Simulation summary

When triclinic MgGaAlSeS<sub>2</sub>Te (space group P1) is calculated with N12, the theoretical band gap is 2.18 eV.
We ran LDA on chalcopyrite CuInS<sub>2</sub> (space group I-42d) and found that its heat of formation is -0.60 eV/atom. In the lab, it shows a formation enthalpy of -222 kJ/mol, or -0.574 eV per atom (give or take 0.034, from 902 to 1,110 K, by Knudsen-cell mass spectrometry).
We ran PET-OMat-S (machine-learned potential) on tetragonal AlNiP (space group I4/mmm) and found that its compression modulus is 121 GPa.
We ran r²SCAN on tetragonal NbPd<sub>2</sub>Pt (space group P4/mmm) and found that its theoretical band gap is 0.00 eV.